First-principles data

HISS predicts that Sc2Sn (space group No. 139) has a density of states within about 0.2 eV of the Fermi energy of 1.154 states/eV per atom and a ⟨v_F⟩ of 3.039 10⁵ m/s. DFT-HSE06 gives TaRhCo (space group No. 194) (+3% biaxial strain in the (0001) plane) a density of states within about 0.2 eV of the Fermi energy of 0.721 states/eV per atom, a strain-induced change in total energy of 41.69 meV atom⁻¹ and a mean in-plane stress σ_∥ (positive = tensile) of 15.48 GPa. DFT-HSE06 predicts that CrB-type yttrium monosilicide (+1.6% uniaxial strain along [100], other dimensions held) has a density of states within about 0.2 eV of the Fermi energy of 0.422 states/eV per atom, a ⟨v_F⟩ of 5.458 10⁵ m/s, a strain-induced change in total energy of 2.784 meV atom⁻¹ and a uniaxial tensile stress (negative in compression) of 2.584 GPa. N12 predicts that La2Rh (space group No. 164) has a density of states within about 0.2 eV of the Fermi energy of 1.295 states/eV per atom, a ⟨v_F⟩ of 2.870 10⁵ m/s, a Drude plasma energy ħω_p averaged over directions of 3.640 eV, a bare in-plane plasma frequency ω_p,ab of 3.726 eV, a free-carrier plasma energy in the c direction of 3.460 eV and a ⟨ρλ⟩ (orientational average) of 13.55 10⁻¹⁶ Ω m². AM05 gives Sr2AuSb (space group No. 123) a density of states within about 0.2 eV of the Fermi energy of 0.312 states/eV per atom and a ⟨v_F⟩ of 6.215 10⁵ m/s. optB86b-vdW gives MgIr2 (space group No. 227) a density of states within about 0.2 eV of the Fermi energy of 0.940 states/eV per atom. DFT (LDA) gives Ra2LaMoO6 (space group No. 225) a density of states within about 0.2 eV of the Fermi energy of 0.386 states/eV per atom. MS2 predicts that La2NiP2 (space group I4/mmm) has a density of states within about 0.2 eV of the Fermi energy of 0.266 states/eV per atom. BLYP predicts that In (space group I4/mmm) (+1% uniaxial strain along [001]) has a density of states within about 0.2 eV of the Fermi energy of 0.557 states/eV per atom, a ⟨v_F⟩ of 11.71 10⁵ m/s, a Drude plasma energy ħω_p averaged over directions of 8.521 eV, a bare in-plane plasma frequency ω_p,ab of 8.590 eV, a free-carrier plasma energy in the c direction of 8.382 eV and a ⟨ρλ⟩ (orientational average) of 8.934 10⁻¹⁶ Ω m². As measured, unstrained In (I4/mmm) has a plasma energy of 10.9 eV (unrestricted Drude plus two-Lorentz fit). AM05 predicts that YTi3 (space group P63/mmc) has a density of states within about 0.2 eV of the Fermi energy of 1.244 states/eV per atom. LDA (VWN) predicts that ZrZnGe2 (space group No. 129) (remark: doubtful) has a density of states within about 0.2 eV of the Fermi energy of 0.215 states/eV per atom. DFT-PBEsol predicts that AuB (space group No. 129) has a density of states within about 0.2 eV of the Fermi energy of 0.313 states/eV per atom, a ⟨v_F⟩ of 6.119 10⁵ m/s, a Drude plasma energy ħω_p averaged over directions of 5.641 eV, a bare in-plane plasma frequency ω_p,ab of 5.011 eV, a free-carrier plasma energy in the c direction of 6.725 eV and a ⟨ρλ⟩ (orientational average) of 11.47 10⁻¹⁶ Ω m². HSEsol predicts that Ba2Ag (space group R-3m) has a density of states within about 0.2 eV of the Fermi energy of 0.940 states/eV per atom and a ⟨v_F⟩ of 3.941 10⁵ m/s. DFT-PBEsol predicts that HfAgZnIn (space group No. 99) has a density of states within about 0.2 eV of the Fermi energy of 0.440 states/eV per atom, a ⟨v_F⟩ of 5.616 10⁵ m/s, an isotropic shear modulus μ (Hill approximation) of 43.10 GPa, a Young's modulus (Voigt–Reuss–Hill average) of 114.0 GPa, a c11 of 152.9 GPa and a c12 of 80.97 GPa. OFR2 gives Ti2Nb3 (space group No. 166) (on the lattice of Ti2W3) a density of states within about 0.2 eV of the Fermi energy of 1.411 states/eV per atom. HISS predicts that rock-salt zirconium(III) nitride (space group No. 225) (+6.75% shear strain between [001] and [110]) has a density of states within about 0.2 eV of the Fermi energy of 0.254 states/eV per atom, a ⟨v_F⟩ of 12.51 10⁵ m/s and a shear stress σ_s of 9.886 GPa. DFT-HSE06 gives Co4PtNi (space group No. 191) a density of states within about 0.2 eV of the Fermi energy of 0.376 states/eV per atom, a spin polarisation near the Fermi level of -43.34 % and a highest spin moment of any atom of 2.225 μB. DFT (LDA) predicts that WRu (space group No. 221) (on the lattice of TiRu) has a density of states within about 0.2 eV of the Fermi energy of 1.949 states/eV per atom and a ⟨v_F⟩ of 3.546 10⁵ m/s. DFT-HSE06 gives Pt2Ge (space group P63/mmc) (on the lattice of Ni2Ge) a density of states within about 0.2 eV of the Fermi energy of 0.303 states/eV per atom. DFT-r2SCAN predicts that InGa2AsSb2 (space group No. 156) (-1.2% biaxial strain in the (0001) plane) has a density of states within about 0.2 eV of the Fermi energy of 0.053 states/eV per atom, a strain-induced change in total energy of 2.938 meV atom⁻¹ and a mean in-plane stress σ_∥ (positive = tensile) of -1.392 GPa. WC predicts that TaNiSi (space group No. 216) (-1% biaxial strain in the (001) plane) has a density of states within about 0.2 eV of the Fermi energy of 0.733 states/eV per atom and a ⟨v_F⟩ of 3.842 10⁵ m/s. DFT-PBEsol predicts that Pb2IrRhN2 (space group No. 47) has a density of states within about 0.2 eV of the Fermi energy of 0.356 states/eV per atom. OFR2 gives VFe4Pd (space group No. 216) (remark: doubtful) a density of states within about 0.2 eV of the Fermi energy of 0.891 states/eV per atom, a spin polarisation near the Fermi level of -13.53 % and a highest spin moment of any atom of 1.969 μB. DFT-HSE06 predicts that HfMo2CN2 (space group I4mm) (on the lattice of HfNb2CN2) has a density of states within about 0.2 eV of the Fermi energy of 0.328 states/eV per atom.